Simulation summary

## tetragonal Ag16 B7 Ga9 Se32 (I-4, #82), spin-restricted
HSE06 results
density: 5.73 g/cm³

## orthorhombic Mg2 O3 Zn1(1 3 0) surface (Immm, #71)
r2SCAN+rVV10 results
semilocal ionisation energy: 5.10 eV
semilocal electron affinity: 1.45 eV

## monoclinic O3 Pd1 S1 (P21/m, #11)
r2SCAN+rVV10 results
bulk modulus: 49 GPa

## zinc-blende BP(1 1 0) surface (F-43m, #216)
r2SCAN+rVV10 results
surface energy: 2.32 J/m²

## monoclinic Cl2 Cr1 I1 (C2/m, #12)
rev-vdW-DF2 results
barrier to sliding: 2.13 meV/Å²
barrier to sliding, at the harder gap if there are two: 2.13 meV/Å²

## Hf2V2C3 (C2/m)
r²SCAN results
elongation of the equilibrium shape: 1.06
flatness of the equilibrium shape: 1.03
share of the equilibrium shape on its main form of face: 64 %
mean surface energy of the equilibrium shape: 2.229 J/m²
formation energy of a 5 nm particle: -0.599 eV per atom
sphericity of the equilibrium shape: 0.84

## rhombohedral Ni3 O6 Te1 (R3, #146)
r2SCAN+U results
bulk modulus: 182 GPa

## orthorhombic As24 Cd11 Fe1 (C222, #21)
r2SCAN+rVV10 results
net magnetic moment: 0.00 μB per atom

## tetragonal spinel Mn2TiO4
r2SCAN+U results
net magnetic moment: 0.00 μB per atom
expt.: Mn2TiO4 (inverse spinel, Fd-3m): saturation moment per atom 0.071 μB (0 K)

## trigonal Se6 Ta2 Zr1 (P-31m, #162)
r2SCAN+D4 results
density: 7.27 g/cm³
energy above competing phases: 47 meV/atom
states at Fermi level: 0.45 per eV per atom

## orthorhombic O4 Sr1 Y2 (Pnma, #62)
r²SCAN results
mean linear thermal expansion at 300 K in the full quasi-harmonic approximation by r2SCAN: 10.7 10⁻⁶/K
share of the positive part of the expansion at 300 K that modes with a negative Grüneisen parameter cancel, by r2SCAN: 0.00 %
expt.: linear thermal expansion coefficient 10.7 10⁻⁶/K (polycrystal, 99% dense, 300 to 1773 K, dilatometry)

## monoclinic Mn3 O8 P2 (P21/c, #14)
r2SCAN+rVV10 results
bulk modulus: 94 GPa